We ran DFT-LDA on the (10-10) surface plane of ordered Ge0.75Si0.25 (P6_3mc, #186) (H-capped slab of thickness 3.5 Å) and found that its valence band maximum below the vacuum level is 5.04 eV.
We ran DFT-LDA on a nanosheet of CdI2-type tin diselenide (2-layer stack) and found that its valence band maximum below the vacuum level is 6.08 eV.
We ran r2SCAN+rVV10 on a nanosheet of In4Ga2TeSe5 (Cm, #8) (2-layer stack) (remark: doubtful) and found that its valence band maximum below the vacuum level is 5.71 eV.
We ran optB88-vdW on a nanosheet of SnSSe (Cm, #8) (layer count 1) (remark: doubtful) and found that its valence band maximum below the vacuum level is 6.29 eV.
When a sheet of ScCl3 (R-3) (3 layers) is calculated with DFT-LDA, the valence band maximum below the vacuum level is 8.25 eV.
We ran RPBE on the (11-20) surface plane of ordered ZnS0.5Se0.5 (R3m, #160) (film 3.9 angstroms in thickness) and found that its valence band maximum below the vacuum level is 5.80 eV.
When the (100) surface plane of In2AlSb2As (Imm2, #44) (film 4.4 angstroms in thickness) is calculated with HSE, the valence band maximum below the vacuum level is 5.37 eV.
We ran HSE06@PBE on the (11-20) surface of Si3Ge2Sn (P3m1) (6.0 Å film, hydrogen-capped) and found that its valence band maximum below the vacuum level is 5.09 eV.
When the (110) surface plane of chalcopyrite cadmium germanium arsenide (I-42d, #122) (film 4.3 angstroms in thickness) is calculated with GGA-PBE, the valence band maximum below the vacuum level is 5.30 eV.
We ran GGA-PBEsol on the (110) surface plane of Ti2N2O (Cmc2_1, #36) (film 15.4 angstroms in thickness) and found that its valence band maximum below the vacuum level is 4.69 eV.
When the (001) surface plane of alpha-tin (H-capped slab of thickness 16.4 Å) is calculated with GGA-PBEsol, the valence band maximum below the vacuum level is 4.56 eV.
When the (010) surface plane of monoclinic gallium(III) sulfide (film 9.8 angstroms in thickness) is calculated with HSE06@PBE, the valence band maximum below the vacuum level is 6.94 eV.
We ran GGA-PBE on the (001) surface plane of tetragonal germanium dioxide (film 7.3 angstroms in thickness) and found that its valence band maximum below the vacuum level is 7.07 eV.
We ran GGA-PBEsol on the (100) surface of Ga2NP (Pmn21) (5.2 Å film) and found that its valence band maximum below the vacuum level is 5.63 eV.
We ran HSE06@PBE on the (11-20) surface of Zn3SSe2 (P3m1) (6.0 Å film) and found that its valence band maximum below the vacuum level is 6.55 eV.
When the (100) surface plane of ordered Mg0.2Hg0.8Te (I-4m2, #119) (film 6.9 angstroms in thickness) is calculated with GGA-PBEsol, the valence band maximum below the vacuum level is 4.91 eV.
When a nanosheet of ordered W0.5Mo0.5S1.5Se0.5 (Cm, #8) (layer count 1) is calculated with PBE+D3(BJ) (remark: doubtful), the valence band maximum below the vacuum level is 5.81 eV.
We ran PBE+D3(BJ) on the (001) surface plane of zinc sulfide (P4_2/mnm, #136) (film 7.6 angstroms in thickness) and found that its valence band maximum below the vacuum level is 6.16 eV. When ZnS (phase not stated) is measured, the ionisation energy is 7.5 eV.
When a sheet of α-SnSe (Pnma) (2 layers) is calculated with optB86b-vdW, the valence band maximum below the vacuum level is 4.46 eV. As measured, SnSe (orthorhombic (GeS-type, Pnma)) has an ionisation energy of 4.92 eV ((100) face, XPS secondary cut-off).
We ran PBE+D4 on a film with its surfaces parallel to the (110) planes of gallium phosphide (~10 Å thick) and found that its valence band maximum below the vacuum level is 5.30 eV.
We ran r²SCAN on the (010) surface plane of K2NaAlAs2 (Ibam, #72) (film 7.6 angstroms in thickness) and found that its valence band maximum below the vacuum level is 2.01 eV.
When a nanosheet of ordered Hf0.8Zr0.2S2 is calculated with HSE, the valence band maximum below the vacuum level is 6.90 eV.
We ran r2SCAN+D3(BJ) on the (11-20) surface plane of cesium hexafluoroantimonate (R-3, #148) (film 3.8 angstroms in thickness) and found that its valence band maximum below the vacuum level is 9.81 eV.
When the (11-20) surface plane of Cd3S2Se (P3m1, #156) (film 6.4 angstroms in thickness) is calculated with GGA-PBEsol, the valence band maximum below the vacuum level is 5.87 eV.
When the (111) surface plane of fluorite calcium fluoride (film 18.8 angstroms in thickness) is calculated with r²SCAN, the valence band maximum below the vacuum level is 8.51 eV. Experiment gives CaF2 (Fm-3m) an ionisation energy of 11.96 eV (printed as work function, Fermi energy plus half the gap).
When a sheet of HfSSe (P3m1) (3 layers) is calculated with DFT-LDA (remark: doubtful), the valence band maximum below the vacuum level is 5.82 eV.
When the (11-20) surface plane of Si3CGe2 (P3m1, #156) (film 3.6 angstroms in thickness) is calculated with GGA-PBEsol, the valence band maximum below the vacuum level is 4.94 eV.
When the (110) surface of anatase HfO2 (I41/amd) (5.7 Å film) is calculated with DFT-LDA, the valence band maximum below the vacuum level is 7.08 eV.
We ran DFT-LDA on the (110) surface plane of ordered Sc0.5In0.5N (P4/mmm, #123) (film 9.1 angstroms in thickness) and found that its valence band maximum below the vacuum level is 4.07 eV.
We ran PBE0@PBE on a nanosheet of ordered In0.5Ga0.5S0.25Se0.75 (Cm, #8) (layer count 1) (remark: doubtful) and found that its valence band maximum below the vacuum level is 6.83 eV.
When a film with its surfaces parallel to the (001) planes of iron disulfide (≈8 Å thick, S → Se substitution at the outermost S sites) is calculated with HSEsol, the valence band maximum below the vacuum level is 5.84 eV.
When a film with its surfaces parallel to the (001) planes of sodium chloride (~14 Å thick) is calculated with DFT-LDA, the valence band maximum below the vacuum level is 6.55 eV.